{"compound": "AlCuCl₂Br₂", "space_group": "Cm", "method": "PBEsol0", "calculated energy gap [eV]": 3.86, "experiment": "AlCuCl2Br2 (alloy, P-42c): optical gap 4.39 eV (diffuse reflectance onset)"}
{"compound": "Sr3HfMn2O9", "space_group": "P4mm", "system": "-2.25% biaxial strain in the (001) plane", "method": "LDA+U", "calculated energy gap [eV]": 0.00}